Computed values

| formula | symmetry | case | functional | remark | result | observed |
|---|---|---|---|---|---|---|
| fluorite-type platinum dialuminide | #225 | - | DFT-PBEsol | - | density of states within about 0.2 eV of the Fermi energy 0.391 states/eV per atom; average electron speed at the Fermi level 9.979 10⁵ m/s | - |
| trigonal HfSiCSn | #156 | on the lattice of GeSiCSn | r2SCAN+rVV10+SOC | - | density of states within about 0.4 eV of the Fermi energy 0.453 states/eV per atom | - |
| zinc-blende beryllium sulphide | #216 | - | DFT-HSE06 | - | calculated E_g 4.13 eV | band gap = 5.5 eV |
| CsCl-type RhFe | - | - | DFT-PBEsol | - | calculated E_g 0.00 eV | - |
| GeSb2SeTe3 | - | isolated sheet | DFT-PBEsol | doubtful: the k-points may have missed a band edge, or a crossing of bands | IP 4.99 eV | - |
| ZrTiO4 | P21/m | at 15 GPa | DFT-PBEsol | - | longest Zr–X distance (X = first-shell neighbor) 2.204 Å; volume change -12.66 % | - |
| rhombohedral LaYAl2O6 | #155 | -2% biaxial strain in the (10-10) plane | DFT-PBEsol | doubtful: the cells may differ in a second way, such as a distortion that only some of them made, so their differences needn't come from the stated change | calculated E_g 3.93 eV | - |
| B1 strontium monoselenide | - | - | DFT-PBEsol | - | isotropic shear modulus μ (Hill approximation) 29.16 GPa; Young's modulus (Voigt–Reuss–Hill average) 72.01 GPa; second-order elastic constant C11 106.5 GPa; second-order elastic constant C12 14.66 GPa; second-order elastic constant C44 21.32 GPa | - |
| monoclinic InGa2Sb3 | #8 | Cm order with 44% unlike pairs | DFT-PBEsol | - | volume per atom 30.6 Å3/atom | - |
| monoclinic WMo2S6 | #8 | +3% biaxial strain in the (001) plane | PBE0@PBE | - | calculated direct band gap 1.504 eV | - |
| monoclinic ordered Hf0.125Zr0.75Ti0.125N | #10 | - | SevenNet-l3i5 (machine-learned potential) | - | E_f -1.72 eV/atom | - |
| rhombohedral KRbSn2O3 | #166 | +0.8% biaxial strain in the (0001) plane | HSE06@PBE | - | calculated direct band gap 1.593 eV | - |
| Hf2N2S | P-3m1 | - | DFT-PBE | - | E_f -1.76 eV/atom | - |
| trigonal ordered Ge0.25Si0.75 | #156 | -2.4% biaxial strain in the (0001) plane | DFT-PBEsol | - | strain component in the direction normal to (0001) 0.881 % | - |
| monoclinic ordered Ge1.5Si1.5N4 | #5 | +2.4% uniaxial strain along [001] | GLLB-SC | - | calculated E_g 4.95 eV | - |
| cubic GdFe2 | #216 | - | PET-OMat-S (machine-learned potential) | - | volume per atom 15.9 Å3/atom | - |
| monoclinic HfSnO4 | #11 | - | PET-OMat-S (machine-learned potential) | - | volume per atom 12.0 Å3/atom | - |
| orthorhombic Ni3Mn2O7 | #36 | - | PBE+U | - | volume per atom 11.0 Å3/atom | - |
| hexagonal SiC11 | #187 | - | GFN1-xTB (tight binding) | without LO-TO splitting | ω_max(Γ) 2183 cm^-1 | - |
| vacancy-ordered double perovskite cesium hexaiodoplatinate | - | +1.6% biaxial strain in the (111) plane | SevenNet-0 (machine-learned potential) | - | volume per atom 45.6 Å3/atom | unstrained Cs2PtI6 (Fm-3m): volume = 40.73 Å³/atom (diffraction) |
| monoclinic Sn3S4Se2 | #8 | -0.75% biaxial strain in the (001) plane | r2SCAN+D3(BJ) | - | hole effective mass (harmonic mean over directions) 0.668 m_e; strain energy 1.352 meV atom⁻¹; mean in-plane stress (negative in compression) -1.189 GPa | - |
| tetragonal RbLaV2O7 | #123 | - | PBE+U | - | E_f -2.76 eV/atom | - |
| GeBi2Te4 | - | isolated sheet, +2% uniaxial strain along a shortest lattice vector, other dimensions held | SCAN | - | hole effective mass (harmonic mean over directions) 0.524 m_e | - |
| orthorhombic Ag2S (silver(I) sulfide) | #63 | started as P21/c | TPSS | doubtful: it includes the strain energy of another functional's geometry | relative energy E_rel (reference: Cmcm structure) 0.26 meV atom⁻¹ | - |
| rock-salt indium(III) nitride | #225 | on the lattice of ZrN | DFT-r2SCAN | - | mean nearest-neighbour (NN) spacing 2.294 Å; average distance from the In site to its 6 nearest neighbors 2.294 Å | - |
| rhombohedral Ti4VCN4 | #160 | +1% uniaxial strain along [0001] | WC | - | density of states within about 0.2 eV of the Fermi energy 0.472 states/eV per atom | - |
| HfVO4 | I-4m2 | - | optB88-vdW | - | density of states within about 0.2 eV of the Fermi energy 0.576 states/eV per atom; degree of spin polarisation around E_F 98.66 %; maximum local spin moment 1.016 Bohr magnetons | - |
| tetragonal ordered In1.5Ga0.5NAs | #115 | +2% biaxial strain in the (100) plane | DFT-r2SCAN | - | density of states within about 0.4 eV of the Fermi energy 0.148 states/eV per atom | - |
| hexagonal Ta2NbC3 | #189 | at 4 GPa | DFT-PBEsol | - | lattice parameter a 5.220 Å; c-axis length 2.987 Å; volumetric mass density 11.56 g/cc; mean nearest-neighbour (NN) spacing 2.149 Å; average distance from the C site to its 5 nearest neighbors 2.166 Å | - |
| WMoO4 | P-6m2 | - | PBE+D3(BJ) | - | volume per atom 11.5 Å3/atom | - |
| orthorhombic TaWAs2 | #25 | -3.6% biaxial strain in the (100) plane | PET-OMat-S (machine-learned potential) | - | volume per atom 16.5 Å3/atom | - |
| β-Y2Si2O7 | C2/m | +1.5% biaxial strain in the (100) plane | HSE06@PBE | - | calculated E_g 6.66 eV | - |